RbBSe3 (P21/c): calculated and measured properties

Volume: calculated: r²SCAN+rVV10 26.43 Å³/atom; DFT-PBE 29.25 Å³/atom; PET-OMAD-S (machine-learned potential) 26.51 Å³/atom; PET-OMat-S (machine-learned potential) 29.11 Å³/atom; DFT (LDA) 25.06 Å³/atom; SevenNet-l3i5 (machine-learned potential) 29.17 Å³/atom; DFT-PBEsol 26.31 Å³/atom; DFT-r2SCAN 27.7 Å³/atom; PET-MAD-S 1.6+D3(BJ) (machine-learned potential) 26.07 Å³/atom | experiment: 26.77 Å³/atom (diffraction)